Calculated properties

According to PBE, Tl2Ba2CuO6 [Cmce] (-2.4% biaxial strain in the (001) plane) has a near-Fermi-level density of states (DOS, window half-width ≈ 0.4 eV) of 0.142 states/eV per atom and a strain energy of 9.130 meV/atom.

At the optB88-vdW level, MgZn3S2Se2 [P3m1] (+2% uniaxial strain along [1-100]) shows a theoretical bandgap energy of 1.72 eV.

According to HSE06, Y2AlGaN4 [R3m] has a theoretical Eg (direct) of 2.147 eV.

According to PBE, CSi2 [P-3m1] has a near-Fermi-level density of states (DOS, window half-width ≈ 0.2 eV) of 0.215 states/eV per atom.

At the HSE06 level, lead ferrotantalate (Pb2FeTaO6) [P4/mmm] (+1.6% biaxial strain in the (001) plane) (remark: not the ground state) shows a maximum atom-resolved spin moment of 4.041 Bohr magnetons. In experiments on unstrained Pb2FeTaO6 (alloy, R3m), the ordered moment is 3.08 μB (for Fe, 10 K, neutron powder diffraction).

At the PBEsol level, CaCu2P2 [I4/mmm] shows a ρ × λ parallel to the c axis of 17.20 10⁻¹⁶ Ω m².

At the PBEsol level, Ti2Pd3 [Cmcm] (+2.4% shear strain between [010] and [001]) shows a near-Fermi-level density of states (DOS, window half-width ≈ 0.2 eV) of 0.805 states/eV per atom, a strain energy of 0.487 meV/atom and a τ of 0.437 GPa.

According to LDA, IrCo2NiAl4 [P4/mmm] has a magnetic moment of 0.03 Bohr magnetons per atom.

According to PBEsol, C54 TiSi2 [Fddd] (+1% uniaxial strain along [001]) has a near-Fermi-level density of states (DOS, window half-width ≈ 0.2 eV) of 0.379 states/eV per atom.

At the PET-MAD-S 1.6 (machine-learned potential) level, a sheet of ScGe2SbS5 (+2% biaxial strain in its plane) shows a strain energy of 5.495 meV/atom and a mean normal membrane stress (tension positive) of 3.043 N/m.

According to r2SCAN, rock-salt thallium monochloride has a one-third of the trace of the high-frequency dielectric tensor of 4.046, a static refractive index n(0) averaged over directions of 2.011 and a ne − no of 0.000. In the lab, TlCl (Pm-3m) shows an electronic permittivity of 5.1 (table mostly at 300 K) and a refractive index of 2.247 (at 589 nm).

According to PBEsol, MgCdHF3 [Cmcm] (at 6 GPa) has a unit cell dimension a of 6.813 Å, a length of lattice vector b of 6.283 Å, a length of lattice vector c of 6.519 Å, a theoretical density of 4.635 g cm⁻³, an average nearest-neighbour interatomic distance of 1.864 Å and a shortest bond length from H to its first coordination sphere of 1.740 Å.